DFT results

Ba2LaPO6 (Fm-3m); SevenNet-0 (machine-learned potential); B0: 141 GPa
orthorhombic MoGe2; PBEsol; a-axis length: 6.322 angstrom; unit-cell parameter b: 3.435 angstrom; unit cell dimension c: 8.550 angstrom; density ρ: 8.630 g/cm³; mean nearest-neighbour distance: 2.577 angstrom; shortest Mo–neighbor distance in the first coordination shell: 2.562 angstrom; vs expt.: a = 6.343, b = 3.451, c = 8.582 Å (diffraction, on the paper's own axes); MoGe2 (β, MoSi2 type, I4/mmm): density 8.91 g/cm³ (X-ray)
CsHgAs3O6 (R3, No. 146); LDA; computed electronic band gap: 1.54 eV
Y3In4N7 (C2/m, No. 12); PBEsol (remark: doubtful); mh* (harmonic average over directions): 0.604 m_0
Zr4C3N (R-3m), -0.75% biaxial strain in the (0001) plane; PBEsol; computed electronic band gap: 0.00 eV
Sr2HfSnO6 (C2/m, No. 12); TPSS; electron band mass: 0.38 m_0
Ruddlesden-Popper Sr2SnO4 (I4/mmm, No. 139), +1.5% isotropic strain within the (001) plane; PBE; atomic volume: 15.7 Å³ per atom
rock-salt TaC (Fm-3m, No. 225); PBEsol; atomic volume: 10.9 Å³ per atom; vs expt.: volume 11.04 Å³/atom (diffraction)
ZrTiTa2Si4 (Pmm2, No. 25), lattice fixed to that of ZrTiV2Si4; r2SCAN; mean nearest-neighbour distance: 2.522 angstrom; Ta-site bond distance averaged over the first neighbor shell: 2.702 angstrom
C14 TiZn2 (P6_3/mmc, No. 194), +1.5% isotropic strain within the (0001) plane; PBEsol; strain energy: 4.701 meV per atom; mean biaxial stress (tension positive): 3.573 GPa
Ge2C (P3m1, No. 156), lattice fixed to that of Si2C; PBEsol; computed electronic band gap: 0.00 eV
CoV2S2Se2 (Cm, No. 8); PET-OMat-S (machine-learned potential); Hill-averaged shear modulus GH: 61.13 GPa; VRH Young's modulus: 147.5 GPa
4H-SiC; rev-vdW-DF2; total energy with respect to the R3m structure: -555.6 meV per atom
Cd2ZnSe3 (I-4m2, No. 119), -2% isotropic strain within the (001) plane; PBE; mh* (harmonic average over directions): 0.158 m_0; strain energy: 3.919 meV per atom; mean biaxial stress (tension positive): -1.066 GPa
Pd6GeSi2 (P-62m, No. 189); LDA; atomic volume: 13.9 Å³ per atom
Lu2Ni12AsP6 (Pm, No. 6); PBE; largest single-site spin moment (m_max): 0.000 μB
RhNi (R-3m, No. 166); MACE-MPA-0 (machine-learned potential); atomic volume: 12.9 Å³ per atom
PbAuOF (P4/nmm, No. 129); PBE; density ρ: 11.21 g/cm³; mean nearest-neighbour distance: 2.591 angstrom; a-axis length: 3.808 angstrom; unit cell dimension c: 8.978 angstrom; average of the 4 shortest interatomic distances from the Au site: 2.672 angstrom
Hf2ZrTiO8 (Pmm2, No. 25); PBE; atomic volume: 11.0 Å³ per atom
SrSnHfZrO6 (R3m, No. 160); CHGNet 0.3.0 (machine-learned potential); atomic volume: 14.8 Å³ per atom
NaSr2AsCl2 (P-6m2, No. 187); HSE06; computed lowest direct band-gap energy E_dir: 0.763 eV
hcp Zn (P63/mmc); PBE; out-of-plane (c-axis) ρλ product: 8.650 10⁻¹⁶ Ω m²
LaFeO3 (R-3c, No. 167); WC; magnetization M: 0.61 μ_B/atom; vs expt.: LaFeO3 (orthorhombic perovskite, Pnma): saturation moment per atom 0.0088 μB (single crystal, in a saturating field, weak ferromagnetic moment of canted antiferromagnet, bulk)
rock-salt TiN, +2% isotropic strain within the (110) plane; PET-OMAD-S (machine-learned potential); atomic volume: 9.5 Å³ per atom; vs expt.: unstrained TiN (Fm-3m): volume 9.49 Å³/atom (diffraction)
SiO2 (Pna2_1, No. 33), +3.6% [010] uniaxial strain; PET-OMat-S (machine-learned potential); strain energy: 3.553 meV per atom; applied uniaxial stress (σ > 0 for tension): 2.011 GPa
CdC12, sheet; PET-OMat-S (machine-learned potential) (remark: without LO-TO splitting); highest optical phonon frequency at Γ: 1553 cm⁻¹
C15 CaNi2 (Fd-3m), at 1.5 GPa; PBE; a-axis length: 7.164 angstrom; density ρ: 5.689 g/cm³; mean nearest-neighbour distance: 2.679 angstrom; average of the 6 shortest interatomic distances from the Ni site: 2.533 angstrom; vs expt.: CaNi2 (Fd-3m) at ambient pressure: a = 7.241 Å (297 K, powder XRD)
HfTi3O8 (C2/m, No. 12), +0.75% [001] uniaxial strain; GFN1-xTB (tight binding) (remark: doubtful); electron band mass: 1.31 m_0
SbVSe4, 2D slab, lattice fixed to that of SbNbSe4; PBE; spin polarization near EF: 37.57 %
PbSiC2 (P3m1); LDA (remark: without LO-TO splitting); highest optical phonon frequency at Γ: 806 cm⁻¹
Na3NbO8 (I-42m, No. 121); r2SCAN+D3(BJ); mean high-frequency relative permittivity: 2.754; long-wavelength refractive index n∞ averaged over polarisation directions: 1.660; ne − no: 0.050
MnP-type NiSi (Pnma), at 5 GPa; PBEsol; electronic density of states near the Fermi level (within about 0.2 eV): 0.243 states/eV per atom